Simulation summary

When CuPN2 [I-42d] is calculated with an independent-particle absorption spectrum (r2SCAN, shifted to HSE06's gap), the calculated height of the onset of absorption above the band gap is 0.55 eV, the birefringence at 589 nm is 0.024 and the refractive index at 589 nm is 2.36.
We ran an independent-particle absorption spectrum (r2SCAN+D4, shifted to HSE06's gap) on epsilon-Ag2V4O11 [C2/m] (gap: HSE06, wavelength: 589, thickness: 500) and found that its calculated height of the onset of absorption above the band gap is 0.21 eV, its refractive index at 589 nm is 2.80 and its birefringence at 589 nm is 0.087.
We ran an independent-particle absorption spectrum (r2SCAN, shifted to HSE06's gap) on K₂Sb₄S₇ [C2/c] and found that its calculated height of the onset of absorption above the band gap is 0.39 eV, its birefringence at 589 nm is 0.482 and its refractive index at 589 nm is 3.06.
We ran an independent-particle absorption spectrum (r2SCAN+rVV10, shifted to G0W0's gap) on defect chalcopyrite ZnAl₂Se₄ and found that its calculated height of the onset of absorption above the band gap is 0.02 eV.
In the lab, Sr3Al2O6 (Pa-3) shows a refractive index of 1.728 (powder, at 589 nm, grain immersion). When Sr₃Al₂O₆ [I4/mmm] (gap: HSE06, wavelength: 589, thickness: 500) is calculated with an independent-particle absorption spectrum (r2SCAN, shifted to HSE06's gap), the calculated height of the onset of absorption above the band gap is 0.98 eV, the refractive index at 589 nm is 1.82 and the birefringence at 589 nm is 0.026.
When perovskite YGaO3 [Pnma] (gap: HSE06, wavelength: 589, thickness: 500) is calculated with an independent-particle absorption spectrum (r2SCAN, shifted to HSE06's gap), the calculated height of the onset of absorption above the band gap is 0.05 eV, the refractive index at 589 nm is 2.00 and the birefringence at 589 nm is 0.031.
Experiment gives ZnO (P63mc) a size of the birefringence of 0.016 (zincite, at 589 nm, natural crystal, 99.63% ZnO) and a refractive index of 2.01 (at 633 nm). When ZnO is calculated with an independent-particle absorption spectrum (r2SCAN, shifted to HSE06's gap), the calculated height of the onset of absorption above the band gap is 0.01 eV, the birefringence at 589 nm is 0.003 and the refractive index at 589 nm is 2.06.
We ran an independent-particle absorption spectrum (r2SCAN, shifted to HSE06's gap) on Lu₂MoO₆ [C2/c] (gap: HSE06, wavelength: 589, thickness: 500) and found that its calculated height of the onset of absorption above the band gap is 0.59 eV, its refractive index at 589 nm is 2.24 and its birefringence at 589 nm is 0.127.
We ran an independent-particle absorption spectrum (r2SCAN, shifted to r2SCAN+rVV10's gap) on Ca5Ga2As6 [Pbam] and found that its calculated height of the onset of absorption above the band gap is 0.67 eV.
We ran an independent-particle absorption spectrum (r2SCAN+rVV10, shifted to G0W0's gap) on Ti₂SnO₆ [P-31m] (gap: G0W0, wavelength: 800, thickness: 500) and found that its calculated height of the onset of absorption above the band gap is 0.70 eV, its refractive index at 800 nm is 2.29 and its birefringence at 800 nm is 0.145.
We ran an independent-particle absorption spectrum (r2SCAN+D4, shifted to HSE06's gap) on SbSiTe₃ [R-3] and found that its calculated height of the onset of absorption above the band gap is 0.28 eV, its birefringence at 589 nm is 0.307 and its refractive index at 589 nm is 4.61.
In the lab, CaTiO3 (Pnma) shows a size of the birefringence of 0.017 (perovskite, at 589 nm) and a refractive index of 2.34 (perovskite, mean index). We ran an independent-particle absorption spectrum (r2SCAN, shifted to HSE06's gap) on orthorhombic CaTiO3 [Pnma] and found that its calculated height of the onset of absorption above the band gap is 0.04 eV, its birefringence at 589 nm is 0.005 and its refractive index at 589 nm is 2.31.